At the GGA-PBEsol level, ScGa2AlO6 (Cm) shows a mean electron mass of 0.35 m_e.
At the GGA-PBE level, nordenskiöldine (CaB2SnO6) (-1.5% (10-10) biaxial strain) (remark: doubtful) shows a hole mass (harmonic mean over directions) of 2.442 m_e.
As measured, Cd2As2O7 (C2/m) has a = 6.945, b = 9.037, c = 4.853 Å (X-ray diffraction, on the paper's own axes). According to GGA-PBEsol, thortveitite-type Cd2As2O7 (C2/m) (-2.4% uniaxial strain along [001]) has a lattice constant a of 7.031 Å, a lattice constant b of 9.215 Å, a lattice constant c of 4.788 Å, a density of 5.318 g/cm³, a mean distance to the nearest neighbour of 1.799 Å and a shortest distance from Cd to its first shell of neighbours of 2.236 Å.
According to PBE+D3(BJ), Ag2ZnIn2S5 (P3m1) (+3% (0001) biaxial strain) has a lattice constant a of 4.080 Å, a lattice constant c of 34.70 Å, a density of 4.455 g/cm³, a mean distance to the nearest neighbour of 2.439 Å, a shortest distance from Ag to its first shell of neighbours of 2.398 Å and a longest distance from Ag to its first shell of neighbours of 2.672 Å.
In experiments on HgTe (F-43m), the band gap is 0.0 eV (zincblende, 298 K, zero-gap, direct). At the HSE level, zinc blende HgTe shows a theoretical band gap of 0.00 eV.
At the HSE03 level, RbH (Fm-3m) (same cell size and shape as KH) shows a theoretical band gap of 3.47 eV.
At the HSEsol level, a two-dimensional crystal of SnO2 shows a theoretical band gap of 4.47 eV.
According to PET-OMat-S (machine-learned potential), RuNiSi3 (I4mm) has a lowest optical phonon at the zone centre (negative if imaginary) of 110.5 cm⁻¹.
In experiments on Al2SiO5 (Pnma), the formation enthalpy is -2586.7 kJ/mol, or -3.3511 eV/atom (sillimanite, 298 K). According to DFT-LDA, sillimanite (Al2SiO5) (Pnma) (remark: doubtful: it includes the strain energy of another functional's geometry) has an energy of formation of -3.34 eV/atom.
At the PBE+D3(BJ) level, WTiO4 (P-6m2) shows a volume of 11.4 Å³/atom.
At the GGA-PBE level, Ag2PdP2O7 (C2/c) (+2% biaxial strain in the (010) plane, other dimensions held) shows a theoretical smallest direct gap of 1.199 eV.
According to rigid-ion Morse (force field), CaSrSn2O6 (P4/mmm) has a lowest optical phonon at the zone centre (negative if imaginary) of -36.26 cm⁻¹.
At the r²SCAN level, ordered Ga0.5Sc0.5N (Cm) (remark: doubtful: it includes the strain energy of another functional's geometry) shows an energy of formation of -1.19 eV/atom.
According to GGA-PBE, Nd2Ni7Si4 (Pmn21) has an energy of formation of -0.69 eV/atom.
At the HSE06@PBE level, Li8SnO6 (R-3) (at 9 GPa) shows a theoretical smallest direct gap of 6.425 eV.
According to PBE+U, TlNiGaF6 (P-31c) has a net moment of 0.00 μB/atom.
At the GGA-PBE level, Pb8S2Se3Te3 (Pm) shows a density of 6.314 g/cm³, a mean distance to the nearest neighbour of 2.943 Å, a lattice constant a of 10.32 Å, a lattice constant b of 4.653 Å, a lattice constant c of 12.83 Å and a β of the conventional cell of 90.22 °.
According to GGA-PBEsol, Co6Pd (P-3m1) (+0.75% (0001) biaxial strain) has a lattice constant a of 2.538 Å, a lattice constant c of 28.06 Å, a density of 9.762 g/cm³, a mean distance to the nearest neighbour of 2.432 Å, a shortest distance from Pd to its first shell of neighbours of 2.538 Å and a longest distance from Pd to its first shell of neighbours of 2.632 Å.
At the PET-OMat-S (machine-learned potential) level, CdZn3S3Se (R3m) (-1.5% strain applied along the [0001] axis) shows a volume of 22.3 Å³/atom.
According to GGA-PBEsol, ZnTe (Cmcm) (on the lattice of MnTe) (remark: doubtful) has a density of states within about 0.4 eV of the Fermi level of 0.247 states/eV per atom.
At the GGA-PBEsol level, ZrPtGeSi (Pm) shows an energy of formation of -0.61 eV/atom.
At the PET-OMat-S (machine-learned potential) level, Ga2AlBN4 (R3m) shows an elastic constant C44 of 97.20 GPa.
At the SevenNet-l3i5 (machine-learned potential) level, In2GaAlO6 (R3) (+3% biaxial strain in the (11-20) plane) shows an energy relative to the unstrained cell of 17.25 meV/atom and a mean in-plane stress, positive in tension of 7.883 GPa.
As measured, InP (F-43m) has a Poisson's ratio of 0.36, a nanoindentation hardness of 5.1 GPa, a longitudinal speed of sound of 5.13 km/s (zincblende, 300 K), a transverse speed of sound of 3.1 km/s (zincblende, 300 K) and a Debye temperature of 420 K (zincblende, 273 K, calorimetric). At the r2SCAN+rVV10 level, zinc-blende InP (F-43m) shows a Poisson's ratio (Hill average) of 0.288, a Vickers hardness (empirical estimate) of 5.172 GPa, a longitudinal speed of sound in a polycrystal of 4.923 km/s, a transverse speed of sound in a polycrystal of 2.685 km/s and an elastic Debye temperature of 303.0 K.
Experimentally, CaPtO3 (Cmcm) has a volume of 11.40 Å³/atom (diffraction). At the DFT-LDA level, post-perovskite CaPtO3 shows a volume of 11.0 Å³/atom.
According to GGA-PBEsol, Ti5NbC3N3 (Cm) (-1.6% strain applied along the [100] axis) has a density of states within about 0.4 eV of the Fermi level of 0.328 states/eV per atom, an energy relative to the unstrained cell of 3.764 meV/atom and a uniaxial stress, positive in tension of -7.365 GPa.
According to GGA-PBE, AuAg (P-6m2) has a density of 14.03 g/cm³, a mean distance to the nearest neighbour of 2.942 Å, a lattice constant a of 2.945 Å, a lattice constant c of 4.802 Å and a shortest distance from Au to another atom of 2.942 Å.
According to PBE+D3(BJ), HfTiS4 (P-3m1) has a lattice constant a of 3.493 Å, a lattice constant c of 11.27 Å, a density of 4.943 g/cm³ and a mean distance to the nearest neighbour of 2.477 Å.
At the r²SCAN level, BaPbTi2O6 (P4mm) (remark: doubtful) shows a lattice constant c of 8.104 Å.
At the GGA-PBE level, SnGe4Si (Imm2) (-1% (001) biaxial strain) shows a volume of 25.2 Å³/atom.
According to GGA-PBEsol, Tl2RbBiI6 (Fm-3m) has a lowest optical phonon at the zone centre (negative if imaginary) of -40.13 cm⁻¹.
According to GGA-PBE, TiSi (Cmmm) (+1% (100) biaxial strain) has a density of states within about 0.2 eV of the Fermi level of 0.595 states/eV per atom, an energy relative to the unstrained cell of 1.398 meV/atom and a mean in-plane stress, positive in tension of 1.794 GPa.